Computed values

optB88-vdW gives La4GePTe2 (space group Cmmm) a density of states within about 0.4 eV of the Fermi energy of 0.349 states/eV per atom. PBEsol predicts that Pd5Pt5Ru2 (space group Pmma) (2 + 2 superlattice) has a density of states within about 0.4 eV of the Fermi energy of 1.479 states/eV per atom. v2-sregTM gives Ca2Ni3CuSiGe (space group P3m1) (1 + 1 superlattice) a density of states within about 0.4 eV of the Fermi energy of 0.508 states/eV per atom. r2SCAN gives HfTaW2Si2 (space group Fmm2) a volume of 15.6 Å³ per atom. PBEsol+DMFT gives MoAu3 (space group I4/mmm) a calculated band gap Eg of 0.00 eV. SG4 predicts that HfTiV4Mo2N4 (space group Pmn21) (2 + 2 superlattice) has a density of states within about 0.4 eV of the Fermi energy of 0.655 states/eV per atom. PBEsol predicts that Pd6AlIn (space group R-3m) (2 + 2 superlattice) has a bulk modulus K of 182 GPa. HSE03 gives Ti6SnPb (space group P-3) (3 + 3 superlattice) a volume of 18.1 Å³ per atom. AM05 predicts that TaVIr2 (space group P4/mmm) (1 + 1 superlattice) has a density of states within about 0.4 eV of the Fermi energy of 0.843 states/eV per atom. PBEsol+DMFT gives ScNbN2 (space group P63/mmc) a largest screened d-shell local moment in the paramagnetic phase of 0.035 Bohr magnetons and a largest instantaneous d-electron local moment of 1.573 Bohr magnetons. PBEsol gives fluorite-type SnO2 (space group Fm-3m) an isotropic shear modulus μ (Hill approximation) of 62.40 GPa, a Young's modulus (Voigt–Reuss–Hill average) of 170.2 GPa, an elastic stiffness constant C11 of 509.0 GPa, an elastic stiffness constant C12 of 58.12 GPa, an elastic stiffness constant C44 of 15.79 GPa and a ν (Hill average) of 0.364. Measurements on SnO2 (P42/mnm) find a shear modulus of 98 GPa (polycrystal, ultrasonic), a Young's modulus of 236 GPa (298 K) and a Poisson's ratio of 0.291 (polycrystal, 293 K). PBEsol+DMFT predicts that Li2MnBr4 (space group Cmmm) has a largest screened d-shell local moment in the paramagnetic phase of 4.858 Bohr magnetons and a largest instantaneous d-electron local moment of 4.872 Bohr magnetons. TM gives LiCu4In (space group F-43m) a calculated band gap Eg of 0.00 eV. HSE06 gives Rh2AlGa (space group Fm-3m) (1 + 1 superlattice) a density of states within about 0.4 eV of the Fermi energy of 0.243 states/eV per atom. r2SCAN gives Au2MnRhS4 (space group P2) (1 + 1 superlattice) a density of states within about 0.4 eV of the Fermi energy of 0.380 states/eV per atom, a spin polarization near the Fermi level of 8.61 % and a highest spin moment of any atom of 3.404 Bohr magnetons. PET-OMAD-S+D3(BJ) (machine-learned potential) gives BaSrCa4SeTe5 (space group Cm) (1 + 1 superlattice) a volume of 31.1 Å³ per atom. LDA gives Sc3Bi2Te (space group P-3m1) (remark: doubtful: it includes the strain energy of another functional's geometry) a formation energy from the elements of -0.97 eV per atom. PBEsol predicts that Sc4Te2SeS (space group R3m) (2 + 2 superlattice) has a volume of 21.1 Å³ per atom. PBEsol+DMFT predicts that VGeO2 (space group R-3m) has a largest screened d-shell local moment in the paramagnetic phase of 1.854 Bohr magnetons, a largest instantaneous d-electron local moment of 2.137 Bohr magnetons and a quasiparticle mass enhancement 1/Z of 7.705. AM05 predicts that ordered Cd0.5Hg0.5Te (space group P4/nmm) (4 + 4 superlattice) has a volume of 27.3 Å³ per atom. PBEsol+DMFT predicts that HfTiI5Br (space group Amm2) (2 + 2 superlattice) has a largest screened d-shell local moment in the paramagnetic phase of 1.157 Bohr magnetons, a largest instantaneous d-electron local moment of 1.714 Bohr magnetons and a quasiparticle mass enhancement 1/Z of 3.212. BEEF-vdW gives ScAgCdP2 (space group P3m1) a formation energy from the elements of -0.49 eV per atom. LDA gives CuAgP2N4 (space group I-4) (1 + 1 superlattice) (remark: doubtful) a harmonic mean of the directional hole effective masses of 2.320 m0. r2SCAN gives YZrCoNiAl (space group Pmm2) (1 + 1 superlattice) a volume of 17.1 Å³ per atom.